Computed values

Formula, Space group, Case, Method, Remark, Result, experimental value
Pt3TeS5, "Cm, #8", "+3% uniaxial strain along [010], other dimensions held", HSE06+D3(BJ), -, strain energy Es 11.89 meV per atom; uniaxial tensile stress (negative in compression) 6.791 GPa, -
RbAsCl2F2, C2, -, DFT-HSE06, doubtful: it includes the strain energy of another functional's geometry, RbAsF4–RbAsCl4 mixing energy (C2 endmembers as reference) -13.99 meV per atom, -
CdThNAs, "R-3m, #166", -0.75% uniaxial strain along [11-20], DFT-PBEsol, -, volume per atom 20.2 Å3/atom, -
LiHfNO, P-6m2, -, MACE-MPA-0 (machine-learned potential), -, G_VRH 70.14 GPa; polycrystalline Young's modulus (Hill) 184.0 GPa; elastic modulus C11 221.3 GPa; elastic modulus C12 158.6 GPa; elastic modulus C13 77.79 GPa; elastic modulus C33 406.5 GPa, -
RhHfLiSi, "F-43m, #216", -, PET-OMAD-S (machine-learned potential), without LO-TO splitting, maximum zone-center phonon frequency (no LO-TO splitting) 419 cm^-1, -
MoZnN2, "P6_3/mmc, #194", -, SOGGA11, -, directional harmonic mean hole mass ⟨1/mh*⟩⁻¹ 0.757 m₀, -
IrNiCo2Zr2, "C2/m, #12", -, optB86b-vdW, -, DOS near EF (about ±0.2 eV) 1.220 states/eV per atom, -
gallium antimonide-I, -, +3% biaxial strain in the (110) plane, DFT-PBEsol, -, "lowest ω_opt(Γ) (< 0 if imaginary) 201.4 cm^-1; κl,avg (300 K) 24.34 W/(m·K); directionally averaged lattice thermal conductivity at 300 K without isotope scattering 24.84 W/(m·K)", "unstrained GaSb (cubic, F-43m): thermal conductivity = 0.33 W/(cm K) (300 K)"
AlCuAg2, "P2/m, #10", -, DFT-r2SCAN, -, heat of formation 0.00 eV atom⁻¹, -
V4ScZr3Ge4, "I4mm, #107", -, SOGGA, -, DOS near EF (about ±0.4 eV) 0.625 states/eV per atom, -
ferroelectric lithium tantalate, -, +4.5% biaxial strain in the (0001) plane, DFT-PBEsol, -, volume per atom 11.2 Å3/atom, unstrained LiTaO3 (R3c): volume = 10.56 Å³/atom (diffraction)
Sn2BiNaO6, "Imm2, #44", -, SCAN+rVV10, -, directional harmonic mean hole mass ⟨1/mh*⟩⁻¹ 2.126 m₀, -
Au2SrBa4S7O, "Cm, #8", -, DFT-r2SCAN, -, volume per atom 26.5 Å3/atom, -
Ba4H4At3I, "I4mm, #107", -, SCAN, -, heat of formation -1.45 eV atom⁻¹, -
CGe2Si5, I-42m, +2.25% shear strain between [110] and [001], DFT-HSE06, -, "calculated direct gap Eg,dir 0.816 eV; strain energy Es 2.725 meV per atom; τ_shear 2.202 GPa", -
CdBaS2, "R-3m, #166", -, RS-DDH, -, calculated band gap 3.91 eV, -
Mg3NiPd2, P4/mmm, -, optB86b-vdW, -, DOS near EF (about ±0.4 eV) 0.376 states/eV per atom, -
hafnium disulfide, "C2/m, #12", -, PET-MAD-S 1.6+D3(BJ) (machine-learned potential), -, volume per atom 22.5 Å3/atom, -
TlAsTe2, "R3m, #160", -, DFT-HSE06, -, "calculated direct gap Eg,dir 0.999 eV", -
potassium aurate, "Cmcm, #63", -1.5% biaxial strain in the (001) plane, DFT-r2SCAN, -, volume per atom 18.6 Å3/atom, unstrained KAuO2 (Pmmm): volume = 15.75 Å³/atom (diffraction)
Ga2NAs, "R3m, #160", at 12 GPa, DFT-r2SCAN, -, ρ(300 K) 42.4 uOhm cm, -
Pd2BaSi, "R-3m, #166", -, DFT-PBEsol, without LO-TO splitting, maximum zone-center phonon frequency (no LO-TO splitting) 297 cm^-1, -
WPbCa2O6, "C2/m, #12", -, DFT (LDA), -, volume per atom 13.7 Å3/atom, -
Sn5S2Se3, "I4/mmm, #139", -, MACE-MPA-0 (machine-learned potential), -, heat of formation -0.42 eV atom⁻¹, -
Hg2MgSSe2, "Cmc2_1, #36", -, PET-MAD-S 1.6 (machine-learned potential), -, lowest ω_opt(Γ) (< 0 if imaginary) 20.56 cm^-1, -
Zn3STeSe, "Cc, #9", -, DFT-PBEsol, -, heat of formation -0.61 eV atom⁻¹, -
HfAuAgLi2S4, "I222, #23", -, mBJ, -, me* 0.47 m₀, -
V2NbTaN4, "Pmm2, #25", -, MACE-MPA-0 (machine-learned potential), -, incompressibility 321 GPa, -
PdSnF6, R-3, -0.75% biaxial strain in the (0001) plane, PBEsol+DMFT, -, calculated band gap 4.31 eV, -
In4AlN5, I-4m2, -, DFT-PBEsol, without LO-TO splitting, maximum zone-center phonon frequency (no LO-TO splitting) 636 cm^-1, -
GaCdCuS3, "Cm, #8", "+3% biaxial strain in the (001) plane, other dimensions held", DFT-r2SCAN, -, strain energy Es 17.80 meV per atom; avg. in-plane stress (+ = tension) 4.301 GPa, -
Ga2TeS, "P6_3mc, #186", "+2.4% biaxial strain in the (0001) plane, other dimensions held", r2SCAN+D4, -, strain energy Es 9.595 meV per atom; avg. in-plane stress (+ = tension) 2.541 GPa, -